DFT results

Task: estimate the PBEsol result for Mg2Pb3Se3S2 (space group Imm2) (+1.5% [100] uniaxial strain).
Answer: CBM effective mass 0.23 m_e

Q: What does PBEsol give for Zr4TiMg5 (space group P4/mmm)?
A: The average volume per atom is 20.7 Å³ per atom.

Task: estimate the PET-OMat-S (machine-learned potential) result for FeCoSi (space group P3m1).
Answer: bulk elastic modulus 199 GPa

Q: What does evGW0@r2SCAN give for Au5ScS4 (space group P-1)?
A: The calculated band gap is 0.94 eV.

Q: What does MS-B86bl give for Cd2GeSiN4 (space group I-42m) (+3% biaxial strain parallel to (001), zero out-of-plane strain) (remark: doubtful: the gap is so narrow that the bands may be inverted)?
A: The CBM effective mass is 0.10 m_e.

Q: What does HSE06+D3 give for Sn6H16O4P2 (space group P-1) ((100)-plane biaxial strain: +0.75%)?
A: The calculated band gap is 3.59 eV.

Q: What does MACE-MPA-0 (machine-learned potential) give for Pb2AlGaSn2H2 (space group P3m1) (remark: without LO-TO splitting)?
A: The maximum zone-center phonon frequency (no LO-TO splitting) is 1365 cm^-1.

Task: estimate the SevenNet-l3i5+D3(BJ) (machine-learned potential) result for Hf2Te3SeCl4 (space group Cm).
Answer: average volume per atom 27.1 Å³ per atom

Task: estimate the r2SCAN result for Cu7AuIn (space group Imm2).
Answer: density of electronic states g(E) within roughly 0.2 eV on either side of the Fermi level 0.283 states/eV per atom

Q: What does HSE06+D3 give for C4H4O2 (space group P-1) (1 GPa)?
A: The calculated band gap is 5.17 eV.

Q: What does GW (G0W0 from PBE) give for Tl3AsS3 (space group R3m) (-0.8% biaxial strain in the (0001) plane)?
A: The calculated band gap is 1.29 eV.

Task: estimate the HSE06 result for SrAu2GeO4 (space group I222).
Answer: a 5.715 Å, length of lattice vector b 6.617 Å, lattice parameter c 7.185 Å, density 7.556 g/cm³, mean NN distance 1.943 Å and minimum first-shell distance around Au 2.055 Å

Task: estimate the HSE06 result for NaMg2AlSeS3 (space group Cm) (remark: doubtful).
Answer: hole eff. mass (directional harmonic avg.) 1.716 m_e

Q: What does WC give for Ge2Bi2Te5 (space group Cm) (+1.6% biaxial strain in the (100) plane, other dimensions held)?
A: The calculated band gap is 0.15 eV.

Q: What does PBEsol give for UH2O4 (space group Cmce) ((100)-plane biaxial strain: +1%)?
A: The average volume per atom is 10.5 Å³ per atom.
Experiment gives unstrained UH2O4 (Pbca) a volume of 12.59 Å³/atom (diffraction).

Q: What does HSE06 give for wolframite-type ScTaO4 (space group P2/c) (-1.2% uniaxial strain along [010])?
A: The average volume per atom is 11.6 Å³ per atom.

Q: What does HSE06 give for InGaO3 (space group P6_1) (-3% [0001] uniaxial strain)?
A: The calculated lowest direct band-gap energy E_dir is 3.664 eV, the strain energy per atom is 3.667 meV/atom and the σ_uniaxial (tensile > 0) is -2.452 GPa.
Experimentally, unstrained InGaO3 (β-Ga2O3 type, C2/m) has a band gap of 3.3 eV (approximate).

Q: What does HSE12s give for cubic perovskite BaBiO3?
A: The density of electronic states g(E) within roughly 0.2 eV on either side of the Fermi level is 0.119 states/eV per atom.

Task: estimate the r2SCAN result for RuO2 (space group C2/m).
Answer: mean distance d_avg of the 6 nearest atoms from the Ru site 1.972 Å

Task: estimate the EV93 result for C16H6S6 (space group C2/c).
Answer: hole eff. mass (directional harmonic avg.) 1.542 m_e

Q: What does MS0 give for B2 TiAu (space group Pm-3m) (7.5 GPa)?
A: The average volume per atom is 16.3 Å³ per atom.
Measurements on TiAu (Pm-3m) at ambient pressure find a volume of 17.23 Å³/atom (diffraction).

Q: What does GW (G0W0 from r2SCAN) give for Ge3Si3N8 (space group R3) (+1.5% biaxial strain parallel to (0001), zero out-of-plane strain)?
A: The calculated lowest direct band-gap energy E_dir is 4.638 eV.

Task: estimate the SevenNet-0 (machine-learned potential) result for Zr4HfSiN2 (space group P-6m2).
Answer: c44 32.88 GPa, Poisson's ratio (Voigt–Reuss–Hill average) 0.379, longitudinal wave velocity of the polycrystalline aggregate 4.868 km s⁻¹, S-wave velocity of the polycrystalline material 2.149 km s⁻¹ and Θ_D (elastic) 280.4 K

Task: estimate the MS2 result for CdAlAsTe (space group R3m).
Answer: calculated lowest direct band-gap energy E_dir 0.756 eV